DFT results

ordered MgSe<sub>0.8</sub>S<sub>0.2</sub> [#71] by r2SCAN+rVV10 -> net moment 0.0 μB per atom
SrBa<sub>2</sub>TeO<sub>6</sub> [#148] by an optimally tuned hybrid with spin-orbit coupling -> computed band gap 6.3 eV
In<sub>3</sub>Ba<sub>7</sub>O<sub>2</sub> (001) surface [#139] by r2SCAN (remark: on (001), N next to Ba, H to Ba and In) -> barrier to splitting gaseous NH3 in r2SCAN 0.73 eV, barrier to splitting adsorbed NH3 in r2SCAN 1.29 eV, transition-state energy for splitting NH3 in r2SCAN 0.733 eV
Ta4Mo3Ir [Im-3m] by PBEsol -> energy of formation -0.3 eV per atom
Hf<sub>3</sub>Ba<sub>2</sub>O<sub>8</sub> [#12] by DD-RSH-CAM with spin-orbit coupling -> computed excess of the least direct gap over the band gap by DD-RSH-CAM 0.10 eV
BaCd2O3 [P-3m1] by r2SCAN -> net moment 0.0 μB per atom
Li<sub>7</sub>O<sub>2</sub>Cl<sub>3</sub> [#139] by r2SCAN -> volume 12 Å³ per atom
CsAlO2 [Fd-3m], (111) surface, atoms: as cut by r2SCAN+rVV10 -> semilocal ionisation energy 5.53 eV, semilocal electron affinity 0.14 eV
Ba<sub>2</sub>SiS<sub>4</sub> [#11] by DD-RSH-CAM with spin-orbit coupling -> computed excess of the least direct gap over the band gap by DD-RSH-CAM 0.03 eV
ZrTiInN [P-3m1] by r2SCAN -> shear modulus 94 GPa, Young's modulus 231 GPa
Co9Si4B2 [I-42m], (001) surface by r2SCAN -> adsorption energy of H by r2SCAN -0.455 eV, adsorption energy of CO by r2SCAN -1.97 eV, adsorption energy of H less that of CO by r2SCAN 1.52 eV
ZrCuSiAs-type LaZnAsO [P4/nmm] by r2SCAN -> computed band gap 0.9 eV [experimental value: band gap 1.5 eV (tetragonal ZrCuSiAs-type, quoted from earlier work)]
TaBa<sub>3</sub>NaO<sub>6</sub> [#167] by r2SCAN -> binding energy of a hydrogen-like donor 68.7 meV, orbital radius of a hydrogen-like donor 5.5 Å, static permittivity that screens a point charge 19.6
Pd<sub>2</sub>ThY [#26] by r2SCAN -> bulk modulus 99 GPa
SnSiTe<sub>3</sub> (10-13) surface [#162] by r2SCAN+rVV10 -> work function 5.0 eV
MgVSi2O6 [C2/c] by r2SCAN+U -> volume 11 Å³ per atom
ZrCuKS<sub>3</sub> [#63] by HSE06 -> computed band gap 1.5 eV [experimental value: band gap 1.4 eV (powder, diffuse reflectance)]
CdAg<sub>2</sub>SiTe<sub>2</sub>Se<sub>2</sub> [#5] by r2SCAN+rVV10 -> shear modulus 14 GPa, Young's modulus 37 GPa
TaSi<sub>2</sub> [#139] by r2SCAN -> net moment 0.0 μB per atom
B2 PdCa by r2SCAN with the RPA's correction -> mean energy of a set of vacancies with the RPA's correction 1.40 eV
SmSbO<sub>4</sub> (100) surface [#14] by r2SCAN (remark: 4f levels left out) -> ionization potential 5.7 eV
Ni<sub>2</sub>USi<sub>3</sub> [#139] by r2SCAN -> energy of formation -0.6 eV per atom
MgHgS2 [P-4m2] by r2SCAN+rVV10 -> bulk modulus 61 GPa
Co<sub>5</sub>Y<sub>2</sub>B<sub>4</sub> [#69] by a learned potential, on slabs that it relaxed and DFT didn't -> mean surface energy of the equilibrium shape, from slabs that a learned potential relaxed and DFT didn't 2.58 J/m², share of the equilibrium shape on its main form of face, from slabs that a learned potential relaxed and DFT didn't 19 %, flatness of the equilibrium shape, from slabs that a learned potential relaxed and DFT didn't 1.06, elongation of the equilibrium shape, from slabs that a learned potential relaxed and DFT didn't 1.04, sphericity of the equilibrium shape, from slabs that a learned potential relaxed and DFT didn't 0.98